First-principles data

Within LDA, rhombohedral Mo4S7Te (space group R3m) is found to have a volume of 18.1 Å³ per atom.
Within rVV10, trigonal Sn2SSe2Te (space group P3m1) is found to have a volume of 27.4 Å³ per atom.
monoclinic AuAsO2 (space group P2_1/m) (-1.6% biaxial strain in the (001) plane) was studied in SevenNet-l3i5 (machine-learned potential) (remark: doubtful: it relaxed to a cell whose proportions differ from the given one's by over 8%), where its volume equals 16.4 Å³ per atom.
trigonal In3P2As (space group P-3m1) (-1% uniaxial strain along [0001]) was studied in optB88-vdW, where its volume equals 22.2 Å³ per atom.
SrCaSb4 (space group P-1) was studied in PBEsol, where its volume equals 28.9 Å³ per atom.
Within GFN1-xTB (tight binding), SnSi6C (space group Pm) (-2.25% biaxial strain in the (100) plane) is found to have a volume of 18.9 Å³ per atom.
Within r2SCAN, trigonal Cd2SrN2 (space group P-3m1) is found to have a volume of 16.5 Å³ per atom.
fluorite-type Al2Pt was studied in PBEsol, where its volume equals 17.1 Å³ per atom. Experimentally, Al2Pt (Fm-3m) has a volume of 17.20 Å³/atom (diffraction).
Within MACE-MPA-0 (machine-learned potential), orthorhombic PdY (space group Cmcm) (-2.4% uniaxial strain along [010]) is found to have a volume of 22.8 Å³ per atom.
Within HSE06, CuAl (space group Pnma) is found to have a volume of 14.1 Å³ per atom. Experimentally, CuAl (C2/m) has a volume of 14.03 Å³/atom (diffraction).
Within r2SCAN, RbLi2YCl6 (space group R-3) is found to have a volume of 29.3 Å³ per atom.
Within BLYP, tetragonal Zn3HgO4 (space group P-4m2) is found to have a volume of 14.1 Å³ per atom.